DFT results

CoPtPdRu [Pmmm], lattice fixed to that of CoPtPdNi; PBE; mean NN distance 2.637 Å; ⟨d⟩ from the Ru site to its 12 NNs 2.667 Å
LaLuO$_{3}$ [P3m1]; SevenNet-l3i5 (machine-learned potential); elastic modulus C$_{11}$ 191.5 GPa; elastic modulus C$_{12}$ 141.0 GPa; elastic modulus C$_{13}$ 75.83 GPa; elastic modulus C$_{33}$ 139.8 GPa; elastic modulus C$_{44}$ 56.06 GPa
CdHgZn$_{2}$S$_{4}$ [P3m1], +2.4% biaxial strain parallel to (0001), zero out-of-plane strain; SevenNet-0 (machine-learned potential); lowest optical-branch frequency at the BZ center (negative for an imaginary mode) 32.01 cm-1
GdFe5 [P6/mmm]; SevenNet-l3i5 (machine-learned potential); cell volume per atom 14.6 Å3/atom [experimental value: volume 14.36 Å³/atom (diffraction)]
BaAlGe [P$\bar{6}$m2]; PBEsol+D3(BJ); mean density of states in a window of roughly ±0.2 eV centred on E$_{F}$ 0.564 states/eV per atom; Fermi velocity averaged over the Fermi surface 4.327 10⁵ m/s; Hill shear modulus 39.76 GPa; aggregate Young's modulus Y (VRH) 95.09 GPa; elastic modulus C$_{11}$ 119.4 GPa; elastic modulus C$_{12}$ 34.76 GPa
BaPbZr2O6 [P4/mmm], -4.5% uniaxial strain along [110]; GLLB-SC (remark: doubtful); conduction-band effective mass 0.54 mₑ
IrCu$_{2}$Al$_{3}$ [Cmmm], biaxial ε$_{∥}$ = +1.2%, (001) plane; PET-OMAD-S (machine-learned potential); E$_{strain}$ 1.765 meV/atom; average in-plane stress (tensile positive) 1.773 GPa
CdZnS2 [R3m]; GW (G0W0@PBEsol); theoretical lowest direct bandgap 2.352 eV
EuZn$_{2}$CSe [P3m1], biaxial ε$_{∥}$ = -2%, (0001) plane; PBE (remark: doubtful); mean density of states in a window of roughly ±0.2 eV centred on E$_{F}$ 0.340 states/eV per atom; spin polarization near the Fermi level 96.98 %
Bi2TiAlO6 [P4/mmm, No. 123], same cell size and shape as Gd2TiAlO6; PBEsol; mean NN distance 2.034 Å; ⟨d⟩ from the Bi site to its 12 NNs 2.678 Å
Ga$_{3}$Al$_{3}$Sb$_{4}$As$_{2}$ [Pmm2]; LDA; cell volume per atom 26.2 Å3/atom
ordered Hf$_{0.5}$Ti$_{0.5}$O$_{2}$ [R$\bar{3}$m]; PBE; conduction-band effective mass 1.06 mₑ
ordered Si$_{0.5}$Ge$_{2.5}$N$_{4}$ [Pm], +1.6% uniaxial strain parallel to [010]; PBE; conduction-band effective mass 0.27 mₑ
Hf2TiMoC4 [C2/m], -1% uniaxial strain along [010]; r²SCAN; mean density of states in a window of roughly ±0.2 eV centred on E$_{F}$ 0.334 states/eV per atom; E$_{strain}$ 1.767 meV/atom; σ$_{uniaxial}$ (tensile > 0) -4.938 GPa
SnO [Pmn21], -1% biaxial strain in the (010) plane; HSE03; theoretical lowest direct bandgap 2.513 eV [experimental value: unstrained SnO (P4/nmm): smallest direct gap 2.27 eV]
InBNSb [P3m1], biaxial ε$_{∥}$ = +1.5%, (11$\bar{2}$0) plane; r²SCAN (remark: doubtful: it includes the strain energy of another functional's geometry); E$_{strain}$ 3.641 meV/atom
ordered CsCl$_{0.6}$Br$_{0.4}$ [Cmmm], -1% uniaxial strain parallel to [010]; PBEsol; conduction-band effective mass 0.32 mₑ
InGa$_{2}$SbAs$_{2}$ [P3m1]; r²SCAN; theoretical bandgap 0.00 eV
Cs$_{2}$Rb$_{2}$Cl$_{3}$Br [P4mm], biaxial ε$_{∥}$ = -0.8%, (100) plane; PET-MAD-S 1.6 (machine-learned potential); cell volume per atom 33.8 Å3/atom
Al$_{2}$TaNbO$_{8}$ [Cm], biaxial ε$_{∥}$ = -3%, (001) plane; PBE (remark: doubtful); orientationally averaged effective hole mass (harmonic average) 3.008 mₑ
benitoite (BaTiSi$_{3}$O$_{9}$), +1% biaxial strain parallel to (10$\bar{1}$0), zero out-of-plane strain; PET-OMat-S (machine-learned potential); E$_{strain}$ 2.231 meV/atom; average in-plane stress (tensile positive) 2.520 GPa
Hf$_{3}$SSe$_{5}$ [P3m1], at 4 GPa; PBE+D3(BJ); cell volume per atom 21.8 Å3/atom
Hf$_{2}$NbCN$_{2}$ [I4mm]; r²SCAN (remark: doubtful: it includes the strain energy of another functional's geometry); E$_{form}$ -1.46 eV atom⁻¹
Nb$_{2}$MoRu$_{9}$ [P4/mmm]; PBE; cell volume per atom 14.6 Å3/atom